DFT results

## B2 Co1 W2 in Immm
r2SCAN results
volume: 10.2 Å³/atom
experiment: volume = 10.26 Å³/atom (diffraction)

## KYTe2 in R-3m
PBEsol results
volume: 34.3 Å³/atom

## cubic dimagnesium silicide
B3LYP results
theoretical minimum direct band gap: 3.085 eV
experiment: smallest direct gap = 2.1 eV (fluorite, Γ15 to Γ1 transition, from optical spectra)

## MgCN2 in R-3m
r2SCAN results
average electron effective mass: 0.94 m₀

## Ta2RuAl5 in P4/mmm
r2SCAN results
formation energy per atom: -0.26 eV per atom

## Au1 Ga1 Y1 in P6_3/mmc
r2SCAN results
electronic density of states near the Fermi level (within about 0.2 eV): 0.413 states/eV per atom

## elpasolite Cs2NaScF6
HSE06 results
theoretical VBM–CBM gap: 9.48 eV

## B2 ZrRu in Pm-3m
PBEsol results
volume: 16.9 Å³/atom
experiment: volume = 17.21 Å³/atom (diffraction)

## Cu1 Ti1 in Pnma
LDA results
electronic density of states near the Fermi level (within about 0.2 eV): 1.215 states/eV per atom

## Ca2 N2 Zn1 in I4/mmm
PBEsol results
remark: without LO-TO splitting
top zone-centre optical mode: 679 cm^-1

## wurtzite gallium mononitride, -1% biaxial strain in the (0001) plane
PBEsol results
remark: doubtful
strain perpendicular to the (0001) plane: 0.513 %

## α-dilithium oxide
HSE06@PBE results
theoretical minimum direct band gap: 7.096 eV